Computed values

With HSE06@PBE, we obtain for cubic perovskite barium stannate a calculated maximum gap around the Fermi energy of 2.067 eV and a calculated gap between the highest occupied and lowest unoccupied levels of 2.067 eV. Experimentally, BaSnO3 (Pm-3m) has a band gap of 3.1 eV (perovskite).

Calculations on ordered In₀.₆Al₀.₄As (space group Cm) with mBJ yield a calculated maximum gap around the Fermi energy of 1.162 eV and a calculated gap between the highest occupied and lowest unoccupied levels of 1.162 eV.

Calculations on Cl(S) (site 2 of 7) in Hf₄S₇O (space group P1) (7.14% Cl doping) with DFT-PBEsol yield a calculated maximum gap around the Fermi energy of 1.102 eV and a calculated gap between the highest occupied and lowest unoccupied levels of 0.000 eV.

Calculations on α-PbO2-type GeO2 (space group Pbcn) with HSE06@PBE yield a calculated maximum gap around the Fermi energy of 3.767 eV and a calculated gap between the highest occupied and lowest unoccupied levels of 3.767 eV. In experiments on GeO2 (rutile, P42/mnm), the band gap is 4.68 eV.

With optB88-vdW, we obtain for Zn₃SeTe₂ (space group P3m1) a calculated maximum gap around the Fermi energy of 0.536 eV and a calculated gap between the highest occupied and lowest unoccupied levels of 0.536 eV.

Calculations on Ge(Ga) in calcite-type gallium borate (1 in every 8 substituted) with DFT-PBEsol yield a calculated maximum gap around the Fermi energy of 2.678 eV and a calculated gap between the highest occupied and lowest unoccupied levels of 0.139 eV.

With TASK, we obtain for YTiAl2O6 (space group R3) a calculated maximum gap around the Fermi energy of 3.606 eV and a calculated gap between the highest occupied and lowest unoccupied levels of 0.851 eV.

Calculations on α-silicon nitride with revPBE yield a calculated maximum gap around the Fermi energy of 4.716 eV and a calculated gap between the highest occupied and lowest unoccupied levels of 4.716 eV. As measured, Si3N4 (P31c) has an optical gap of 5.6 eV (powder, diffuse reflectance edge).

Calculations on Ti(Hf)⁰ in TiZrHf₂O₈ (space group I4̄2m) (24-atom supercell) with DFT-PBEsol yield a calculated maximum gap around the Fermi energy of 3.115 eV and a calculated gap between the highest occupied and lowest unoccupied levels of 3.115 eV.

With HSE06@PBE, we obtain for a neutral S vacancy (site 1 of 5) in CdZn4S5 (space group Cm) (30-atom cell) a calculated maximum gap around the Fermi energy of 2.678 eV and a calculated gap between the highest occupied and lowest unoccupied levels of 2.678 eV. Measurements on CdZn4S5 (alloy, F-43m) find a band gap of 3.25 eV (film, 190 nm, optical absorption).

With revPBE, we obtain for Co(Li) in cubic cesium lithium molybdate (1 in every 4 substituted) a calculated maximum gap around the Fermi energy of 1.803 eV and a calculated gap between the highest occupied and lowest unoccupied levels of 0.000 eV. As measured, undoped CsLiMoO4 (F-43m) has an optical gap of 4.2 eV (single crystal, optical absorption edge).

With HSE06@PBE, we obtain for C substituting for N (site 7 of 8) in Ge3Si3N8 (space group Pm) (1 in 16) a calculated maximum gap around the Fermi energy of 2.290 eV, a calculated gap between the highest occupied and lowest unoccupied levels of 2.049 eV, a total spin moment per cell of 1 μ_B and a maximum local spin moment of 0.228 μ_B.

Calculations on V(S)⁰ in Zn₃CdS₂Se₂ (space group Cmm2) (32-atom supercell) with RPBE yield a calculated maximum gap around the Fermi energy of 1.989 eV and a calculated gap between the highest occupied and lowest unoccupied levels of 1.989 eV.

With HSE06@PBE, we obtain for P(O) (next to 2 Al) in YAlO₃ (yttrium orthoaluminate) (space group R3) (8.33% P doping) a calculated maximum gap around the Fermi energy of 2.488 eV, a calculated gap between the highest occupied and lowest unoccupied levels of 1.195 eV, a total spin moment per cell of 1 μ_B and a maximum local spin moment of 0.263 μ_B.

With DFT-PBEsol, we obtain for V(Se)⁰ in ordered ZnS₀.₅Se₀.₅ (space group C222) (32-atom supercell under +0.75% (110) biaxial strain ({100} of the parent cubic lattice)) a calculated maximum gap around the Fermi energy of 1.544 eV and a calculated gap between the highest occupied and lowest unoccupied levels of 1.544 eV.

Calculations on V(Sn)⁰ in ordered Ge₀.₅Sn₀.₅O₂ (space group P2₁/c) (36-atom supercell) with DFT-HSE06 (remark: doubtful) yield a calculated maximum gap around the Fermi energy of 0.727 eV.

Calculations on a neutral Te vacancy (next to 1 Cd and 3 Zn) in Cd2ZnSeTe2 (space group P3m1) (24-atom cell) with HSE06@PBE yield a calculated maximum gap around the Fermi energy of 1.508 eV and a calculated gap between the highest occupied and lowest unoccupied levels of 1.508 eV.

Calculations on Sb(Si) in alpha-quartz silica (space group P3₂21) (1 in every 9 substituted) with HSE06@PBE yield a calculated maximum gap around the Fermi energy of 3.380 eV, a calculated gap between the highest occupied and lowest unoccupied levels of 1.792 eV, a total spin moment per cell of 1 μ_B and a maximum local spin moment of 0.204 μ_B. In experiments on undoped SiO2 (hexagonal, P3121), the band gap is 8.9 eV (direct).

Calculations on V(Ga)⁰ (site 4 of 4) in ordered Ga₀.₈Al₀.₂As (space group R3m) (40-atom supercell) with AM05 yield a calculated maximum gap around the Fermi energy of 0.408 eV and a calculated gap between the highest occupied and lowest unoccupied levels of 0.000 eV. Experimentally, Ga0.8Al0.2As (alloy, F-43m) has a band gap of 1.7 eV (film, host layers of quantum well solar cell).

Calculations on P(O) in ilmenite-type lithium metaarsenate (1 in every 24 substituted) with DFT-r2SCAN (remark: doubtful: the cells may differ in a second way, such as a distortion that only some of them made, so their differences needn't come from the stated change) yield a calculated maximum gap around the Fermi energy of 1.729 eV and a calculated gap between the highest occupied and lowest unoccupied levels of 1.729 eV.

Calculations on MoWSe₂Te₂ (space group P3m1) with HSE06@PBE yield a calculated maximum gap around the Fermi energy of 0.912 eV and a calculated gap between the highest occupied and lowest unoccupied levels of 0.912 eV.

Calculations on S(Se) in rock-salt strontium selenide (1 in every 16 substituted) with PBE0@PBE yield a calculated maximum gap around the Fermi energy of 3.879 eV and a calculated gap between the highest occupied and lowest unoccupied levels of 3.879 eV. Experimentally, undoped SrSe (NaCl type, Fm-3m) has an optical gap of 3.73 eV (300 K, absorption edge).

Calculations on Cu(Mg) (site 1 of 2) in MgS (magnesium sulfide) (space group P6₃mc) (1 in every 16 substituted) with B3LYP yield a calculated maximum gap around the Fermi energy of 3.356 eV, a calculated gap between the highest occupied and lowest unoccupied levels of 0.000 eV, a total spin moment per cell of 1 μ_B and a maximum local spin moment of 0.392 μ_B.

Calculations on Sn(Ga) in ordered Ga₀.₇₅Al₀.₂₅N (space group P4̄3m) (16.7% Sn doping) with DFT-PBEsol yield a calculated maximum gap around the Fermi energy of 1.577 eV and a calculated gap between the highest occupied and lowest unoccupied levels of 0.000 eV. Experimentally, Ga0.75Al0.25N (alloy, amorphous) has an optical gap of 4.1 eV (film, from transmission cutoff near 300 nm, UV-visible transmission).

With DFT-PBE, we obtain for A-type yttrium oxide a calculated maximum gap around the Fermi energy of 4.222 eV and a calculated gap between the highest occupied and lowest unoccupied levels of 4.222 eV. Experiment gives Y2O3 (cubic, Ia-3) a band gap of 5.6 eV.

Calculations on a neutral Sn-on-Hf antisite in HfSnO4 (space group Cmmm) (under -0.75% of biaxial strain in the (001) plane ({001} on the underlying tetragonal axes), 24-atom cell) with DFT-r2SCAN yield a calculated maximum gap around the Fermi energy of 2.940 eV and a calculated gap between the highest occupied and lowest unoccupied levels of 2.940 eV.

Calculations on Cl(Se) (site 1 of 2) in Ga₂Na₂Se₃ (space group C2/m) (1 in every 12 substituted) with PBE+D3 (remark: doubtful: the moment doesn't fit the electron count, so bands are partly filled on this k-mesh) yield a calculated maximum gap around the Fermi energy of 0.859 eV and a calculated gap between the highest occupied and lowest unoccupied levels of 0.000 eV.

With DFT-PBE, we obtain for Ge(Al) in AlInCu₂O₄ (space group P1̄) (1 in every 4 substituted) a calculated maximum gap around the Fermi energy of 0.381 eV and a calculated gap between the highest occupied and lowest unoccupied levels of 0.000 eV.

Calculations on a neutral O vacancy in HfGeO4 (space group I41/a) (24-atom cell) with DFT-PBEsol yield a calculated maximum gap around the Fermi energy of 2.897 eV and a calculated gap between the highest occupied and lowest unoccupied levels of 2.897 eV.

Calculations on Zn2TiO4 (space group P4322) with WC yield a calculated maximum gap around the Fermi energy of 2.321 eV and a calculated gap between the highest occupied and lowest unoccupied levels of 2.321 eV. Experiment gives Zn2TiO4 (cubic inverse spinel, Fd-3m) an optical gap of 3.44 eV (direct Tauc plot, phase assigned within multiphase powder, diffuse reflectance Tauc plot).

With PBE0, we obtain for Pb(Ga) (site 3 of 3) in ordered In₀.₄Ga₀.₆P (space group Cm) (11.1% Pb doping) a calculated maximum gap around the Fermi energy of 0.861 eV, a calculated gap between the highest occupied and lowest unoccupied levels of 0.751 eV, a total spin moment per cell of 1 μ_B and a maximum local spin moment of 0.079 μ_B. As measured, In0.4Ga0.6P (alloy, F-43m) has an optical gap of 1.85 eV (approximate, 3.5-4 nm film made by ion implantation on GaP(111), optical absorption).

With optB88-vdW, we obtain for Bi(Hf) (site 4 of 5) in HfSSe (space group P3m1) (1 in every 15 substituted) a calculated maximum gap around the Fermi energy of 0.387 eV and a calculated gap between the highest occupied and lowest unoccupied levels of 0.000 eV.